r2SCAN+rVV10 gives SnRhCa in P4/nmm an E_f of -0.73 eV/atom. r2SCAN+rVV10 predicts that Hf₂SbTe₂ in R3̄m has an E_f of -0.78 eV/atom. r²SCAN gives CaCr(PO4)2 in C2/m an E_f of -2.59 eV/atom. r²SCAN predicts that a randomly mixed alloy of (Zr₀.₇₅Ta₀.₂₅)₂Si in I4/mcm has an E_f of -0.76 eV/atom. r2SCAN+rVV10 predicts that a randomly mixed alloy of Ge₀.₇₅Cu₀.₂₅Se in Pnma (remark: The cell didn't keep the structure that is given, since its atoms moved up to 1.3 Å from their sites, so its values are those of a distorted form) has an E_f of -0.14 eV/atom. r2SCAN+rVV10 gives a randomly mixed alloy of Bi₂Te₂Se₀.₁₃₃S₀.₈₆₇ in R3̄m an E_f of -0.34 eV/atom. r2SCAN+U gives NiZn₂O₄ in Imma an E_f of -1.27 eV/atom. r2SCAN+rVV10 gives ordered TaSe₁.₅S₀.₅ in P1̄ an E_f of -0.97 eV/atom. r2SCAN+rVV10 gives Bi2OSCl2 in Pmc21 an E_f of -1.09 eV/atom. r²SCAN gives a randomly mixed alloy of Sr₂Mg₀.₇₅Ca₀.₂₅WO₆ in I4/m (remark: The cell didn't keep the structure that is given, since the atoms of one kind of site moved 0.30 Å together, so its values are those of a distorted form) an E_f of -3.02 eV/atom. r2SCAN+rVV10 gives a randomly mixed alloy of Cd₀.₆₂₅Pd₀.₃₇₅Se in P6₃mc (remark: The cell didn't keep the structure that is given, since its atoms moved up to 1.2 Å from their sites, the atoms of one kind of site moved 0.47 Å together and it was strained by 12%, so its values are those of a distorted form) an E_f of -0.42 eV/atom. r2SCAN+U predicts that a random alloy of GdTi0.25Mn0.75O3 in Pnma has an E_f of -3.17 eV/atom. r²SCAN predicts that a randomly mixed alloy of ScInN (Sc content 63.1%) in Fm3̄m has an E_f of -1.32 eV/atom. r2SCAN+rVV10 predicts that GaRhBa in P4/nmm has an E_f of -0.64 eV/atom. r²SCAN gives a random alloy of CuGaS0.5Se1.5 in I-42d an E_f of -0.60 eV/atom. r²SCAN predicts that a randomly mixed alloy of Ca₀.₇₅Sr₀.₂₅MoO₄ in I4₁/a has an E_f of -2.75 eV/atom. r²SCAN gives filled skutterudite Fe₄LaP₁₂ an E_f of -0.56 eV/atom. r2SCAN+U gives a random alloy of Fe1.75Ga0.25O3 in R-3c an E_f of -1.75 eV/atom. As measured, La2O2S (P-3m1) has a formation enthalpy of -1724 kJ/mol, or -3.573 eV/atom (powder, average of compiled experimental values). r²SCAN predicts that hexagonal lanthanum oxysulphide has an E_f of -3.46 eV/atom. r2SCAN+rVV10 predicts that DyPSe₃S in P1̄ has an E_f of -1.04 eV/atom. r2SCAN+rVV10 gives ordered W₀.₈₇₅Mo₀.₁₂₅Se₂ in P6̄m2 an E_f of -0.63 eV/atom. r²SCAN gives Sr4Ir6O19 in I23 an E_f of -1.56 eV/atom. r²SCAN predicts that a randomly mixed alloy of Zr₂Si₀.₂₅Rh₀.₇₅ in I4/mcm has an E_f of -0.63 eV/atom. r2SCAN+rVV10 gives a random alloy of GeSe0.208S1.792 in Fdd2 an E_f of -0.38 eV/atom. r²SCAN gives ZnNi₂O₅ in C2/m an E_f of -0.98 eV/atom. r²SCAN predicts that a randomly mixed alloy of (Bi₀.₂₅La₀.₇₅)₂O₂Te in I4/mmm has an E_f of -2.71 eV/atom. r²SCAN predicts that TiCrC2 in P63/mmc has an E_f of -0.43 eV/atom. r²SCAN gives Pb₄Ba₅SbO₁₅ in C2/m an E_f of -2.03 eV/atom. r2SCAN+U gives a randomly mixed alloy of In₂V₀.₃₇₅Ti₀.₆₂₅O₅ in Pna2₁ an E_f of -2.33 eV/atom. r²SCAN gives ordered In₀.₁₂₅Ga₀.₈₇₅As in F4̄3m an E_f of -0.43 eV/atom. r²SCAN gives NiNb4S8 in P63/mmc an E_f of -1.20 eV/atom. r²SCAN gives a randomly mixed alloy of Ni₀.₇₄₆Cu₀.₂₅₄ in Fm3̄m an E_f of 0.04 eV/atom.